First-principles data

Q: What does DFT-LDA give for NbPt2Al3 in P4/mmm?
A: The density of states within about 0.2 eV of the Fermi level is 0.425 states/eV per atom.

Q: What does r2SCAN meta-GGA give for HfNb2Mo3 in P4/mmm?
A: The density of states within about 0.2 eV of the Fermi level is 1.036 states/eV per atom, the Drude plasma energy (mean over directions) is 6.940 eV, the Drude plasma energy (in the basal plane) is 7.399 eV, the Drude plasma energy (along c) is 5.917 eV, the resistivity times mean free path, ρλ (mean over directions) is 6.569 10⁻¹⁶ Ω m² and the resistivity times mean free path, ρλ (in the basal plane) is 5.793 10⁻¹⁶ Ω m².

Q: What does LDA (VWN) give for cubic perovskite BaMoO3 (+2.4% isotropic strain within the (001) plane)?
A: The density of states within about 0.2 eV of the Fermi level is 0.404 states/eV per atom.

Task: estimate the vdW-DF result for Mg2Pd3Sb in P-3m1, #164 (+2.4% isotropic strain within the (0001) plane).
Answer: density of states within about 0.2 eV of the Fermi level 0.348 states/eV per atom and mean in-plane stress, positive in tension 3.688 GPa

Q: What does SOGGA give for Hf2SnC MAX phase in P63/mmc?
A: The density of states within about 0.2 eV of the Fermi level is 0.359 states/eV per atom.

Task: estimate the r2SCAN+rVV10 result for NiAsS in Pmn21.
Answer: density of states within about 0.2 eV of the Fermi level 0.591 states/eV per atom

Task: estimate the DFT-LDA result for Pb2TeSe4S2 in C2, #5.
Answer: density of states within about 0.2 eV of the Fermi level 0.475 states/eV per atom, shear modulus (Hill average) 18.69 GPa, Young's modulus (Hill average) 49.82 GPa and Poisson's ratio (Hill average) 0.333

Task: estimate the DFT-LDA result for B19 TiAu in Pmma, #51 (-2% isotropic strain within the (100) plane).
Answer: density of states within about 0.2 eV of the Fermi level 1.203 states/eV per atom, mean Fermi velocity 2.702 10⁵ m/s and largest spin moment on one atom 0.000 μB
In experiments on TiAu (Pmma), the ordered moment is 0.15 μB (for Ti, at 2 K, by neutron diffraction, on a polycrystal).

Task: estimate the r2SCAN meta-GGA result for anti-ThCr2Si2-type Er2BiO2.
Answer: density of states within about 0.2 eV of the Fermi level 2.069 states/eV per atom, spin polarisation near the Fermi level -94.56 % and largest spin moment on one atom 2.786 μB

Task: estimate the r2SCAN meta-GGA result for FeGe2 in I4/mcm, #140 (+0.8% isotropic strain within the (110) plane).
Answer: density of states within about 0.2 eV of the Fermi level 0.386 states/eV per atom, spin polarisation near the Fermi level -8.35 %, largest spin moment on one atom 2.090 μB, energy relative to the unstrained cell 1.180 meV/atom and mean in-plane stress, positive in tension 1.808 GPa
As measured, unstrained FeGe2 (I4/mcm) has an ordered moment of 1.2 μB (for Fe).

Task: estimate the HSE06 hybrid DFT result for ScRuNiAl in F-43m.
Answer: density of states within about 0.2 eV of the Fermi level 0.135 states/eV per atom

Task: estimate the rev-vdW-DF2 result for TaPt8 in I4/mmm, #139.
Answer: density of states within about 0.2 eV of the Fermi level 0.873 states/eV per atom